Computed values

crystal, symmetry, case, theory, volume per atom [Å^3/atom], observed
Mo2RuNi, I4/mmm, -, optPBE-vdW, 14.1, -
NbMo3, Immm, -, LAK, 16.9, -
MoN₂, #194, at 5 GPa, PBEsol, 9.2, -
Ga₂ZnAu₂La, #164, -, SevenNet-0 (machine-learned potential), 20.3, -
SnGa₂AgSr, #44, -, BLYP, 26.4, -
WPdNi2, I-4m2, -, r2SCAN+rVV10, 12.6, -
Bi₂PtSr, #65, -, OFR2, 29.1, -
Au₄Rh₃Ru, #21, -, PBEsol, 15.2, -
Al₈CoFeMn₂, #139, -, SOGGA, 12.7, -
RbKH₂F₄, #97, at 2 GPa, LDA, 12.6, -
InGaAl2O6, R-3, +0.5% uniaxial strain along [0001], PET-OMAD-S (machine-learned potential), 10.6, -
Al₂In₂N₃As, #6, -1% biaxial strain in the (001) plane, PET-MAD-S 1.6 (machine-learned potential), 15.0, -
ZnAu₂Sr₂Si₅, #38, -, PBEsol, 19.3, -
δ-TaNO, -, +0.75% biaxial strain in the (001) plane, BEEF-vdW, 13.5, unstrained TaNO (P21/c): volume 10.66 Å³/atom (diffraction)
Zn₂Rb₂H₄ClF, #139, -, LDA, 14.5, -
stannite-type SnHgCu₂S₄, -, -1.5% biaxial strain in the (001) plane, HSE06, 21.4, -